Simulation summary

[HSE06@PBE] GeSnSSe(11-20) surface (R3m, rhombohedral), 8.0 Å film: ionization potential = 5.1 eV
[DFT-PBEsol] ordered ReSi0.5Ge0.5(0 0 1) surface (P21, monoclinic), 9.7 Å film: mean distance to the nearest neighbour = 2.425 Å, distance between the film's outermost nuclei = 8.835 Å, shortest distance between two atoms = 2.336 Å
[DFT (LDA)] hexagonal TaSi2: volume = 14 Å³/atom [observed: volume 14.47 Å³/atom (diffraction)]
[DFT-PBE] NiAs-type TiS(10-10) surface, 8.5 Å film: surface energy = 1.1 J/m2
[DFT (LDA)] Na4Zn2SnGeO8 (P-1, triclinic): electron effective mass = 0.31 m_e
[DFT-PBE] Mg3La3Tl2Ga (P-6): density of states within about 0.4 eV of the Fermi level = 0.505 states/eV per atom, shear modulus (Hill average) = 31.95 GPa, Young's modulus (Hill average) = 78.21 GPa, highest zone-centre vibration of the computed cell = 224.2 cm⁻¹, energy of mixing from MgLaTl and MgLaGa in the P-62m structure = -0.697 meV/atom
[DFT-PBE] NbW2 (Fmmm, orthorhombic): volume = 17 Å³/atom
[DFT-PBEsol] Hf5Zr (P-6m2, hexagonal): density = 12.71 g/cm³, mean distance to the nearest neighbour = 2.907 Å, lattice constant a = 4.919 Å, lattice constant c = 6.135 Å, mean distance from Zr to its 11 nearest neighbours = 3.096 Å, mean distance from Hf to its 11 nearest neighbours = 3.134 Å
[PBEsol+SOC] fcc La (Fm-3m): density of states within about 0.4 eV of the Fermi level = 1.748 states/eV per atom
[DFT-r2SCAN] SnSi2(0 1 0) surface (Imm2, orthorhombic), 6.1 Å film, hydrogen-capped (remark: doubtful: it includes the strain energy of another functional's geometry): surface energy relative to the bulk and H2 molecules = 0.306 J/m²
[DFT-PBEsol] ZnAuGe2(1 0 0) surface (Pmn21, orthorhombic), 8.0 Å film (remark: doubtful: it includes the strain energy of another functional's geometry): surface energy = 0.5 J/m2
[DFT-PBE] CoAg(11-20) surface (R-3m, rhombohedral), 4.1 Å film: mean distance to the nearest neighbour = 2.500 Å, distance between the film's outermost nuclei = 2.929 Å, shortest distance between two atoms = 2.125 Å
[DFT-PBEsol] In3P2As (I-4m2, tetragonal): calculated band gap = 0.2 eV
[PET-OMat-S (machine-learned potential)] rutile SnO2, point defect H_i[0], 24-atom cell, Sn-rich: formation energy = 0.2 eV
[DFT-PBE] FeB-type TiSi (Pnma), (001) surface, 10.0 Å film: density of states within about 0.2 eV of the Fermi level = 0.872 states/eV per atom
[PW91] LiAlBr4(1 0 0) surface (Cmmm, orthorhombic), 8.4 Å film: ionization potential = 6.2 eV
[DFT (LDA)] Zn2SSe (Cm), (010) surface, 3.9 Å film: ionization potential = 6.3 eV
[revPBE] Si3C (Imm2, orthorhombic): density of states within about 0.4 eV of the Fermi level = 0.141 states/eV per atom
[DFT (LDA)] Hf2Si(1 0 1) surface (I4/mcm, tetragonal), 8.0 Å film: mean distance to the nearest neighbour = 2.671 Å, distance between the film's outermost nuclei = 6.476 Å, shortest distance between two atoms = 2.580 Å
[rev-vdW-DF2] 2H-WTe2, two-dimensional structure, 1 layer: cleavage energy = 0.4 J/m2
[DFT-r2SCAN] HgZnSSe(11-20) surface (P3m1, trigonal), 6.1 Å film: mean distance to the nearest neighbour = 2.362 Å, distance between the film's outermost nuclei = 4.422 Å, shortest distance between two atoms = 2.248 Å
[r²SCAN+rVV10] NaFeAs, (100)-oriented film, about 14 Å thick (on the ordered crystal's own axes) (remark: doubtful): density of states within about 0.2 eV of the Fermi level = 0.720 states/eV per atom
[DFT-PBE] TiC, (001)-oriented film, about 11 Å thick, with Nb for the outermost Ti: density of states within about 0.2 eV of the Fermi level = 0.226 states/eV per atom
[DFT-PBE] Ti2NbVO8 (Immm, orthorhombic): density = 4.661 g/cm³, mean distance to the nearest neighbour = 1.979 Å, lattice constant a = 5.964 Å, lattice constant b = 6.595 Å, lattice constant c = 6.659 Å, mean distance from V to its 6 nearest neighbours = 1.998 Å